| Formula | Space group | System | experiment | Method | V/N [Å^3/atom] |
|---|---|---|---|---|---|
| Nb1 Se6 Te2 W3 | Pm | - | - | PBE+D3(BJ) | 21 |
| O6 Pb1 Sn1 Ti2 | Pmm2 | - | - | PBE | 21 |
| Fe1 Ni1 Pd1 Pt1 | Cmmm | - | - | PET-OMat-S (machine-learned potential) | 14 |
| Na2Sr2CS | P-6 | - | - | PBEsol | 21 |
| germanium(IV) oxide | I4₁/amd | - | GeO2 (P42/mnm): volume = 9.26 Å³/atom (diffraction) | LDA | 10 |
| SmNiFeSn2 | I-4m2 | at 4 GPa | - | PBEsol | 19 |
| Cu1 Pt3 | Pmmm | at 2.5 GPa | - | PBE | 15 |
| rocksalt titanium(IV) carbide | - | - | volume = 10.13 Å³/atom (diffraction) | PBEsol | 10 |
| Pt3 Sn2 Zn3 | Pmm2 | -2% strain applied along the [100] axis | - | r2SCAN | 17 |
| Sr2F3Cl | R3m | - | - | PBEsol | 20 |
| As4 B1 Ga2 In1 | Pm | - | - | GFN1-xTB (tight binding) | 21 |
| Ga1 In3 P3 Sb1 | Pm | -0.5% strain applied along the [010] axis | - | LDA | 26 |